Simulation summary

formula	space group	system	measured	method	remark	result
HgSe6Sn5	C2/m, no. 12	neutral vacancy on the Sn sublattice (VSn) (site 3 of 3), 36-atom cell, from the pure elements	-	DFT (LDA)	-	defect formation energy 0.67 eV
Ti6RhCu	I4/mmm	(100) surface, 4.3 Å film	-	HISS	-	calculated band gap 0.00 eV
ordered Mg0.4Hg0.2Zn0.4Te	Imm2, no. 44	(100)-oriented surface, 6.7 Å film	-	DFT-PBEsol	-	calculated band gap 1.73 eV
PtRu6	C2/m, no. 12	-	-	PET-OMAD-S (machine-learned potential)	without LO-TO splitting	top optical phonon 216 cm-1
C2GaMn4Zn	P-6m2, no. 187	(11-20)-oriented surface, 4.3 Å film	-	hybrid DFT (HSE06)	-	calculated band gap 0.00 eV
Ga3AlSb3As	Amm2	-	-	DFT-PBEsol	-	volume 27.3 Å³/atom
S3Zr	P2_1/m, no. 11	Ga-for-S substitution (GaS) (site 2 of 3), 1 in 36	undoped S3Zr (P21/m): band gap 1.91 eV	vdW-DF3-opt2	-	calculated widest gap near the Fermi level 0.994 eV; calculated gap between filled and empty levels 0.000 eV
MgY2AlN	P4/mmm	-	-	hybrid DFT (HSE06)	-	density of states within about 0.4 eV of the Fermi level 0.127 states/eV per atom
AcClO	P4/nmm, no. 129	(100)-oriented surface, 10.5 Å film	-	optPBE-vdW	-	ionization energy 5.35 eV
K2AcBiTe4	P2/m	-	-	MACE-MPA-0 (machine-learned potential)	-	volume 39.8 Å³/atom
Lu2ZrO5	Cmcm	(110) surface, 7.6 Å film	-	hybrid DFT (HSE06)	-	calculated band gap 5.11 eV
OSY	Cmce, no. 64	-	-	DFT-PBEsol	-	hole mass (harmonic mean over directions) 0.584 m_e; shear modulus (Hill average) 55.00 GPa; Young's modulus (Hill average) 141.6 GPa; Poisson's ratio (Hill average) 0.287; longitudinal speed of sound in a polycrystal 6.261 km/s